Calculated properties

Compound & Symmetry & Case & Theory & Result & measured \\
\hline
TaNbB$_{2}$ & P$\bar{6}$m2 & - & DFT (r2SCAN) & bulk resistivity × MFP, c direction 24.80 10⁻¹⁶ Ω m² & - \\
CaCd & Pm$\bar{3}$m & on the lattice of SrCd & DFT-PBEsol & mean distance to the closest neighbouring atom 3.444 Å; average distance from the Ca site to its 8 nearest neighbors 3.444 Å & - \\
BN & Fmm2 & - & DFT (LDA) & electron effective mass m* 0.46 m0 & - \\
fcc iridium & Fm$\bar{3}$m & +2.4% uniaxial strain along [001] & GFN1-xTB (tight binding) & volume per atom 15.4 A^3/atom & unstrained Ir (Fm-3m): volume = 14.15 Å³/atom (diffraction) \\
CaNi$_{2}$P$_{2}$ & I4/mmm & - & DFT-PBEsol & crystallographic density D$_{x}$ 5.266 g/cm³; mean distance to the closest neighbouring atom 2.399 Å; a 3.866 Å; unit-cell parameter c 9.259 Å; average distance from the P site to its 5 nearest neighbors 2.265 Å & a = 3.916, c = 9.363 Å \\
BeCdSSe & P3m1 & - & DFT-PBEsol & directionally averaged hole effective mass (harmonic mean) 0.350 m0; Voigt–Reuss–Hill shear modulus 25.29 GPa; E$_{Hill}$ 66.86 GPa; elastic stiffness c11 83.53 GPa; elastic stiffness c12 43.36 GPa & - \\
ceria (cerium(IV) oxide) & - & +1% biaxial strain in the (001) plane & DFT (r2SCAN) & E(ε) − E(0) 2.862 meV per atom; ⟨σ$_{∥}$⟩ (tension positive) 3.954 GPa & - \\
rutile ruthenium oxide & - & at 1.5 GPa & GFN1-xTB (tight binding) & volume per atom 10.5 A^3/atom & RuO2 (P42/mnm) at ambient pressure: volume = 10.46 Å³/atom (diffraction) \\